DFT results

Q: What does PBE+D3(BJ) give for SnSiO4 [P-421m]?
A: The calculated direct band gap is 1.770 eV.

Task: estimate the PBEsol result for the (110) surface of zinc-blende GaSb [F-43m] (8.6 Å film).
Answer: calculated direct band gap 0.999 eV
As measured, bulk GaSb (F-43m) has a band gap of 0.73 eV (298 K).

Q: What does PBE give for the (1 1 0) face of AlSb (slab thickness = 4.4 Å)?
A: The calculated direct band gap is 1.578 eV.
Measurements on bulk AlSb (zincblende, F-43m) find a smallest direct gap of 2.39 eV (at zone centre, extrapolated to 0 K).

Task: estimate the PBE0@PBE result for the (11-20) face of AlBAs₂ [No. 160] (slab thickness = 7.4 Å).
Answer: calculated direct band gap 2.357 eV

Q: What does WC give for a slab cut parallel to the (11-20) plane of Ga₂NAs (thickness: approx. 7 Å, indexing: ordered cell, substitution: P for outermost As)?
A: The calculated direct band gap is 0.678 eV.

Q: What does HSE06@PBE give for CdHgZnTe₃ [No. 44]?
A: The calculated direct band gap is 0.845 eV.

Q: What does PW91 give for the (11-20) surface of InAlSe3 [R3c] (13.3 Å film)?
A: The calculated direct band gap is 0.884 eV.

Q: What does r2SCAN+rVV10 give for a freestanding sheet of Sb₂Te₃ [No. 62] (3-layer-thick film)?
A: The calculated direct band gap is 0.616 eV.

Q: What does PW91+U give for the (11-20) surface of wurtzite ZnS [P63mc] (7.7 Å film)?
A: The calculated direct band gap is 2.968 eV.
Measurements on bulk ZnS (2H, P63mc) find a band gap of 3.91 eV (2 K, gap at Gamma).

Task: estimate the PBEsol result for the (11-20) surface of HgSnN2 [R3m] (5.4 Å film) (remark: doubtful: the gap is so narrow that the bands may be crossed or inverted).
Answer: calculated direct band gap 0.113 eV

Q: What does PBEsol give for the (11-20) face of Cd₅S₃SeTe [No. 160] (slab thickness = 6.4 Å)?
A: The calculated direct band gap is 1.538 eV.

Q: What does HSE06 give for a slab cut parallel to the (111) plane of SrF₂ (about 10 Å thick, with chlorine in place of the outermost fluorine)?
A: The calculated direct band gap is 6.918 eV.

Q: What does HSEsol give for the (1 0 0) face of Ge₄Si [No. 12] (11.4 Å film with H-terminated surfaces) (remark: doubtful: the cell's symmetry or starting geometry may have kept it from a lower structure)?
A: The calculated direct band gap is 1.745 eV.
Measurements on Si0.2Ge0.8 (hexagonal (lonsdaleite, 2H) random alloy, P63/mmc) find a band gap of 0.57 eV (nanostructure, 4 K, photoluminescence).

Task: estimate the HSE06@PBE result for the (110) surface of Na2HF [P4/mmm] (7.0 Å film).
Answer: calculated direct band gap 4.800 eV

Task: estimate the HSE06 result for rutile (TiO₂).
Answer: calculated direct band gap 3.311 eV
As measured, it has a smallest direct gap of 3.2 eV (rutile).

Q: What does MS2 give for the (0001) face of α-quartz GeO₂ [No. 152] (slab thickness = 9.4 Å)?
A: The calculated direct band gap is 3.487 eV.
In the lab, bulk GeO2 (hexagonal, quartz type, P3121) shows a band gap of 6.6 eV.